| formula | symmetry | case | method | volume per atom [Å³/atom] | experiment |
|---|---|---|---|---|---|
| orthorhombic PdNiGe<sub>2</sub> | #31 | +0.75% biaxial strain parallel to (001) | PET-OMat-S (machine-learned potential) | 15.3 | - |
| tetragonal Ti<sub>2</sub>TaNbRu<sub>4</sub> | #123 | +0.8% biaxial strain parallel to (001) | DFT (PBE) | 15.4 | - |
| hexagonal WO3 | P6/mmm | - | DFT-LDA | 14.8 | volume 14.99 Å³/atom (diffraction) |
| wurtzite CuI | P63mc | - | MACE-MPA-0+D3(BJ) (machine-learned potential) | 26.6 | volume 28.51 Å³/atom (diffraction) |
| Ba2Sc2MnO6 | I4/mmm | - | PET-OMat-S (machine-learned potential) | 15.5 | - |
| hexagonal NbWMo<sub>2</sub>Se<sub>8</sub> | #187 | uniaxial strain ∥ [1-100]: -1.5% | rev-vdW-DF2 | 20.7 | - |
| Sc2MnFeSi2 | P-4m2 | - | SevenNet-l3i5 (machine-learned potential) | 16.0 | - |
| cubic TaNb<sub>3</sub>Ni<sub>2</sub>C | #227 | - | DFT (PBE) | 14.4 | - |
| tetragonal SrTiO<sub>3</sub> | #140 | - | SevenNet-l3i5+D3(BJ) (machine-learned potential) | 12.0 | volume 11.84 Å³/atom (diffraction) |
| trigonal HfTiTaN<sub>3</sub> | #164 | ordered, space group P-3m1, 33% unlike pairs | MACE-MPA-0 (machine-learned potential) | 10.7 | - |
| hexagonal ordered In<sub>0.5</sub>Ga<sub>0.5</sub>S | #186 | -1.5% biaxial strain parallel to (0001) | PBE+D3(BJ) | 23.3 | - |
| L10 FePd | #123 | - | DFT (PBEsol) | 13.2 | - |